{"compound": "EuPbTi2O6", "space_group": "I-42m", "method": "MACE-MPA-0 (machine-learned potential)", "remark": "without LO-TO splitting", "maximum zone-center phonon frequency (no LO-TO splitting) [cm^-1]": 732}
{"compound": "ordered In0.25Ga0.75N", "space_group": "P-4m2", "system": "biaxially strained by -1.2% in the (001) plane", "method": "GFN1-xTB (tight binding)", "remark": "without LO-TO splitting", "maximum zone-center phonon frequency (no LO-TO splitting) [cm^-1]": 496}
{"compound": "Mg4GeSiO8", "space_group": "F-43m", "method": "DFT (PBEsol)", "remark": "without LO-TO splitting", "maximum zone-center phonon frequency (no LO-TO splitting) [cm^-1]": 780}
{"compound": "HfGeSi4N8", "space_group": "F-43m", "method": "DFT (PBEsol)", "remark": "without LO-TO splitting", "maximum zone-center phonon frequency (no LO-TO splitting) [cm^-1]": 1031}
{"compound": "GaSbSe2Te", "space_group": "R3m", "method": "PET-OMAD-S+D3(BJ) (machine-learned potential)", "remark": "without LO-TO splitting", "maximum zone-center phonon frequency (no LO-TO splitting) [cm^-1]": 217}
{"compound": "Pb2SnTiO6", "space_group": "Amm2", "method": "DFT (PBE)", "remark": "without LO-TO splitting", "maximum zone-center phonon frequency (no LO-TO splitting) [cm^-1]": 752}
{"compound": "KMnH3", "space_group": "Pm-3m", "method": "DFT-LDA", "remark": "without LO-TO splitting", "maximum zone-center phonon frequency (no LO-TO splitting) [cm^-1]": 1184}
{"compound": "PbCaZr2O6", "space_group": "I-42m", "method": "MACE-MPA-0 (machine-learned potential)", "remark": "without LO-TO splitting", "maximum zone-center phonon frequency (no LO-TO splitting) [cm^-1]": 763}
{"compound": "thorianite (ThO2)", "system": "biaxially strained by +2% in the (001) plane", "method": "r2SCAN meta-GGA", "remark": "without LO-TO splitting", "maximum zone-center phonon frequency (no LO-TO splitting) [cm^-1]": 461, "lab value": "ThO2 (Fm-3m): highest zone-centre phonon = 466 cm⁻¹ (by Raman spectroscopy, on a single crystal)"}
{"compound": "ordered In0.75Ga0.25Se", "space_group": "I-42m", "method": "r2SCAN meta-GGA", "remark": "without LO-TO splitting", "maximum zone-center phonon frequency (no LO-TO splitting) [cm^-1]": 255}
{"compound": "Pb2Cd4Se3Te3", "space_group": "P3m1", "method": "PET-OMAD-S (machine-learned potential)", "remark": "without LO-TO splitting", "maximum zone-center phonon frequency (no LO-TO splitting) [cm^-1]": 181}
{"compound": "SrAl2PbO6", "space_group": "R32", "method": "SevenNet-0 (machine-learned potential)", "remark": "without LO-TO splitting", "maximum zone-center phonon frequency (no LO-TO splitting) [cm^-1]": 687}
{"compound": "ordered MgS0.5Se0.5", "space_group": "P3m1", "system": "under uniaxial strain of +2% in the [0001] direction", "method": "DFT (PBEsol)", "remark": "without LO-TO splitting", "maximum zone-center phonon frequency (no LO-TO splitting) [cm^-1]": 327}
{"compound": "Ti3P2Se3", "space_group": "P-62m", "method": "PET-OMAD-S (machine-learned potential)", "remark": "without LO-TO splitting", "maximum zone-center phonon frequency (no LO-TO splitting) [cm^-1]": 338}
{"compound": "GeC11", "space_group": "P-6m2", "method": "GFN1-xTB (tight binding)", "remark": "without LO-TO splitting", "maximum zone-center phonon frequency (no LO-TO splitting) [cm^-1]": 2217}
{"compound": "B2 AlRu", "space_group": "Pm-3m", "system": "constrained to the TiRu lattice", "method": "DFT (PBEsol)", "remark": "without LO-TO splitting", "maximum zone-center phonon frequency (no LO-TO splitting) [cm^-1]": 281}
{"compound": "WSe3", "space_group": "P-421m", "method": "PET-MAD-S 1.6 (machine-learned potential)", "remark": "without LO-TO splitting", "maximum zone-center phonon frequency (no LO-TO splitting) [cm^-1]": 357}
{"compound": "ordered InSe0.5S0.5", "system": "sheet", "method": "DFT (PBE)", "remark": "without LO-TO splitting", "maximum zone-center phonon frequency (no LO-TO splitting) [cm^-1]": 260}
{"compound": "Na2LiFeF6", "space_group": "P-3m1", "method": "PBE+U", "remark": "without LO-TO splitting", "maximum zone-center phonon frequency (no LO-TO splitting) [cm^-1]": 670}
{"compound": "WCrO6", "system": "sheet", "method": "DFT (PBEsol)", "remark": "without LO-TO splitting", "maximum zone-center phonon frequency (no LO-TO splitting) [cm^-1]": 1069}
{"compound": "In2AlGaO6", "space_group": "R3", "system": "biaxially strained by -3% in the (0001) plane", "method": "DFT (PBE)", "remark": "without LO-TO splitting", "maximum zone-center phonon frequency (no LO-TO splitting) [cm^-1]": 671}
{"compound": "ScInN2", "space_group": "P4/mmm", "method": "DFT-LDA", "remark": "without LO-TO splitting", "maximum zone-center phonon frequency (no LO-TO splitting) [cm^-1]": 523}
{"compound": "In2GaNAs2", "space_group": "P3m1", "method": "PET-OMAD-S (machine-learned potential)", "remark": "without LO-TO splitting", "maximum zone-center phonon frequency (no LO-TO splitting) [cm^-1]": 544}
{"compound": "GaBNSb", "space_group": "Pmm2", "method": "PET-MAD-S 1.6 (machine-learned potential)", "remark": "without LO-TO splitting", "maximum zone-center phonon frequency (no LO-TO splitting) [cm^-1]": 1081}
{"compound": "Na2TaNbO6", "space_group": "Pmm2", "method": "MACE-MPA-0 (machine-learned potential)", "remark": "without LO-TO splitting", "maximum zone-center phonon frequency (no LO-TO splitting) [cm^-1]": 880}
{"compound": "Sr2ZrNbO6", "space_group": "P4/mmm", "method": "MACE-MPA-0 (machine-learned potential)", "remark": "without LO-TO splitting", "maximum zone-center phonon frequency (no LO-TO splitting) [cm^-1]": 653}
{"compound": "wurtzite InN", "space_group": "P63mc", "system": "-0.75% biaxial strain in the (10-10) plane", "method": "PET-OMat-S (machine-learned potential)", "remark": "without LO-TO splitting", "maximum zone-center phonon frequency (no LO-TO splitting) [cm^-1]": 545, "lab value": "InN (F-43m): highest zone-centre phonon = 457 cm⁻¹ (film, Raman scattering)"}
{"compound": "beta-Li3Sb", "method": "PBE+D3", "remark": "without LO-TO splitting", "maximum zone-center phonon frequency (no LO-TO splitting) [cm^-1]": 354}
{"compound": "InAl2N3", "space_group": "P63mc", "method": "DFT (PBEsol)", "remark": "without LO-TO splitting", "maximum zone-center phonon frequency (no LO-TO splitting) [cm^-1]": 831}
{"compound": "SnSi3C2Ge2", "space_group": "P3m1", "method": "r2SCAN meta-GGA", "remark": "without LO-TO splitting", "maximum zone-center phonon frequency (no LO-TO splitting) [cm^-1]": 729}
{"compound": "ZrSiC2", "space_group": "P3m1", "method": "MACE-MPA-0 (machine-learned potential)", "remark": "without LO-TO splitting", "maximum zone-center phonon frequency (no LO-TO splitting) [cm^-1]": 701}
{"compound": "rock salt ScS", "space_group": "Fm-3m", "system": "+2% (001) biaxial strain, out-of-plane dimension fixed", "method": "DFT (PBEsol)", "remark": "without LO-TO splitting", "maximum zone-center phonon frequency (no LO-TO splitting) [cm^-1]": 327}